Calculated properties

HSE06 run on Ni₄AgSn₂Sb [I4/mmm], lattice parameters set to Ni₄InSn₂Sb values (remark: doubtful: the k-mesh, or the interpolation on it, may be too coarse) finished: mean density of states in a window of roughly ±0.2 eV centred on EF = 0.452 states/eV per atom
r2SCAN run on V₄ZnAlC₂ [P-6m2], uniaxially strained by +2% along [1-100] finished: mean density of states in a window of roughly ±0.2 eV centred on EF = 0.585 states/eV per atom, energy difference ΔE with respect to the unstrained lattice = 4.282 meV/atom, uniaxial stress σ (positive in tension) = 5.884 GPa
r²SCAN+D3(BJ) run on CaRuAs [P4/nmm], lattice parameters set to BaRuAs values finished: mean density of states in a window of roughly ±0.2 eV centred on EF = 0.598 states/eV per atom, c11 = 99.54 GPa, c12 = 14.55 GPa, c13 = -11.00 GPa, c33 = -9.84 GPa, c44 = 1.34 GPa
HSE06 run on Zr₂Hf₂C₃N [R-3m], lattice parameters set to Zr₂Ti₂C₃N values finished: mean density of states in a window of roughly ±0.2 eV centred on EF = 0.119 states/eV per atom
r²SCAN+rVV10 run on NbSn₂S₅Se [P3m1], -2.25% strain along the [11-20] axis, no transverse cell relaxation finished: mean density of states in a window of roughly ±0.2 eV centred on EF = 0.248 states/eV per atom, energy difference ΔE with respect to the unstrained lattice = 5.477 meV/atom, uniaxial stress σ (positive in tension) = -3.483 GPa
LDA run on V₅Ir [Cmmm], (100) biaxial strain, ε = +3% finished: mean density of states in a window of roughly ±0.2 eV centred on EF = 0.878 states/eV per atom
LDA run on Ti₄TaC₅ [I4/m] finished: mean density of states in a window of roughly ±0.2 eV centred on EF = 0.224 states/eV per atom
PBEsol+SOC run on MnIrNiAl [Pmmm] finished: mean density of states in a window of roughly ±0.2 eV centred on EF = 0.450 states/eV per atom, highest spin moment of any atom = 3.384 μB, maximum absolute site-resolved orbital moment m_orb = 0.034 μB
WC run on YHfNi₂ [P4/mmm], lattice parameters set to YHfIr₂ values finished: mean density of states in a window of roughly ±0.2 eV centred on EF = 0.730 states/eV per atom, average vF = 3.853 10⁵ m/s
vdW-DF-cx run on anti-rutile Ti₂N, uniaxially strained by -4.5% along [001] finished: mean density of states in a window of roughly ±0.2 eV centred on EF = 0.479 states/eV per atom
revTPSS run on NbWMo₂ [Fm-3m], lattice parameters set to NbWCr₂ values finished: mean density of states in a window of roughly ±0.2 eV centred on EF = 0.474 states/eV per atom
MS2 run on Sr₂CoWO₆ [Fm-3m] (remark: doubtful: the run may have ended in a false, metastable or unconverged electronic or spin state) finished: mean density of states in a window of roughly ±0.2 eV centred on EF = 0.204 states/eV per atom, spin polarization near EF = 100 %, highest spin moment of any atom = 1.029 μB; vs experiment: Sr2CoWO6 (P21/c): ordered moment = 2.35 μB (powder, for Co, 4 K, neutron diffraction)